DFT results

When RbNaLi2Se2 (space group P4mm) (on the lattice of RbNaLi2S2) is calculated with PBEsol+SOC, the calculated Eg is 1.9 eV.

When BaYZn4 (space group Immm) (on the lattice of CaYZn4) is calculated with DFT (LDA), the electronic DOS in a window of about ±0.2 eV centered on the Fermi energy is 0.865 states/eV per atom.

We ran GAM on BaTiN₂ (space group P4/nmm, No. 129) and found that its calculated direct gap Eg,dir is 0.972 eV.

We ran DFT-PBEsol on Hf₄AgCu (space group P4/mmm, No. 123) and found that its resistivity–mean free path product in the basal plane is 17.47 10⁻¹⁶ Ω m², its ρλ figure of merit for c-axis transport is 24.66 10⁻¹⁶ Ω m², its Poisson's ratio (Hill) is 0.305, its longitudinal sound velocity vl (polycrystalline) is 3.974 km/s, its transverse sound velocity vt of the polycrystalline aggregate is 2.107 km/s and its Debye temperature derived from elastic moduli is 262.7 K.

When unstrained HfSe2 (1T, P-3m1) is measured, the smallest direct gap is 2.02 eV (reflectivity). When CdI2-type HfSe₂ ([11̄00]–[0001] shear strain: +1.5%) is calculated with PBE0, the calculated direct gap Eg,dir is 2.900 eV.

We ran SevenNet-0+D3(BJ) (machine-learned potential) on HgHfI₆ (space group R3̄, No. 148) and found that its G_Hill is 5.04 GPa, its E_VRH is 14.11 GPa, its second-order elastic constant C11 is 32.00 GPa, its second-order elastic constant C12 is 20.15 GPa, its second-order elastic constant C13 is 17.50 GPa and its second-order elastic constant C33 is 36.41 GPa.

In experiments on unstrained Sn3PO4F3 (R3), the highest zone-centre phonon is 1058 cm⁻¹ (powder, FTIR absorption in KBr). We ran DFT-PBEsol on Sn3PO4F3 (space group P1) (on the lattice of Ge3PO4F3) (remark: without LO-TO splitting) and found that its highest optical phonon frequency at Γ is 1037 cm-1.

When Sc6As2PS3 (space group C2/m) is calculated with DFT-PBEsol, the longitudinal sound velocity vl (polycrystalline) is 6.679 km/s, the transverse sound velocity vt of the polycrystalline aggregate is 3.923 km/s and the Debye temperature derived from elastic moduli is 492.4 K.

When Ag₂Au₂TeSe (space group Cmm2, No. 35) is calculated with rVV10, the Debye temperature derived from elastic moduli is 128.0 K.

We ran DFT (r2SCAN) on Ba₂WAlO₆ (space group Fm3̄m, No. 225) and found that its average volume per atom is 12 Å³ per atom.

We ran hybrid DFT (HSE06) on monoclinic InTaO₄ (-1% equibiaxial strain in (001)) and found that its calculated direct gap Eg,dir is 5.562 eV, its energy relative to the unstrained structure is 2.365 meV per atom and its average in-plane stress (σxx + σyy)/2 (tensile > 0) is -3.183 GPa.

When unstrained Co2MnGa (L21, Fm-3m) is measured, the saturation moment per atom is 1.01 μB (spontaneous magnetisation at 4.2 or 5 K). We ran WC on Heusler Co2MnGa (space group Fm-3m) (-2% biaxial strain in the (111) plane) and found that its net magnetic moment μ is 1.0 Bohr magnetons per atom.